Computed values

## tetragonal RuTi$_{2}$ (I4/mmm), vanadium replacing Ti, 1 out of 18
GGA-PBEsol results
density of states within about 0.4 eV of the Fermi level: 0.930 states/eV per atom

## rhombohedral PdIr$_{2}$Y$_{4}$ (R$\bar{3}$m)
PET-MAD-S 1.6 (machine-learned potential) results
shear modulus (Hill average): 28.97 GPa
Young's modulus (Hill average): 77.75 GPa
elastic constant C11: 118.0 GPa
elastic constant C12: 62.31 GPa
elastic constant C13: 68.20 GPa
elastic constant C33: 103.9 GPa

## MoSi$_{2}$, film, in (101) orientation,, ca. 12 Å thick, outermost silicon exchanged for germanium
PBEsol+SOC results
work function: 4.90 eV

## rhombohedral ordered Cd$_{0.625}$Zn$_{0.375}$Se$_{0.75}$Te$_{0.25}$ (R3m), $\mathrm{Te_{i}}^{0}$, 48-atom supercell, referenced to the pure elements
GGA-PBEsol results
formation energy: 1.48 eV

## delafossite GaCuO$_{2}$ (R$\bar{3}$m), $\mathrm{Ru_{Ga}}$, 14.3% Ru doping
HSE06 hybrid DFT results
calculated widest gap near the Fermi level: 2.263 eV
calculated gap between filled and empty levels: 2.263 eV
net spin moment of the cell: 1 μB
largest spin moment on one atom: 0.881 μB
measured: undoped GaCuO2 (R-3m): band gap = 2.55 eV (powder, optical absorption)

## rhombohedral Nb$_{17}$YC$_{9}$ (R3m)
DFT-LDA results
density of states within about 0.4 eV of the Fermi level: 0.575 states/eV per atom

## orthorhombic ordered In$_{0.25}$Al$_{0.75}$P$_{0.75}$As$_{0.25}$ (Pmm2), $\mathrm{Vac_{Al}}^{0}$ (site 3 of 3), 32-site supercell
PBEsol+D3(BJ) results
remark: doubtful: the moment doesn't fit the electron count, so bands are partly filled on this k-mesh
calculated widest gap near the Fermi level: 1.069 eV
calculated gap between filled and empty levels: 0.000 eV

## rhombohedral InPd$_{2}$Sr (R$\bar{3}$m), $\mathrm{Sr_{i}}^{0}$, 32-atom supercell, referenced to the pure elements
r2SCAN+D3(BJ) results
formation energy: 1.06 eV

## RhCo3Pt (R3m), (11-20) surface, 3.9 Å film
GGA-PBEsol results
magnetic moment: 1.26 μB per atom

## La2CrO6 (C2/c), (001) surface, 8.0 Å film
GGA-PBEsol results
ionization energy: 5.08 eV

## rhombohedral ScYSb$_{2}$ (R$\bar{3}$m)
r2SCAN meta-GGA results
lattice constant a: 4.278 Å
lattice constant c: 20.92 Å

## triclinic Bi$_{5}$SbS$_{4}$Te$_{5}$ (P1), $\mathrm{Bi_{Te}}^{0}$ (next to 2 Bi and 1 Sb), 30-atom supercell, referenced to the pure elements
rVV10 results
formation energy: 0.56 eV